First-principles data

| crystal | symmetry | expt. | functional | result |
|---|---|---|---|---|
| As2MnPdSr | P4/mmm | - | r²SCAN | energy of formation -0.85 eV/atom |
| CoNa2O4Ti | P2/c | - | r²SCAN | volume 10.5 Å³/atom |
| Na2CdSe2 | Cc | - | r²SCAN+rVV10 | net moment 0.00 μB/atom |
| GeLiO5Ta | Cc | GeLiO5Ta (C2/c): volume = 12.59 Å³/atom (diffraction) | r²SCAN | volume 10.3 Å³/atom |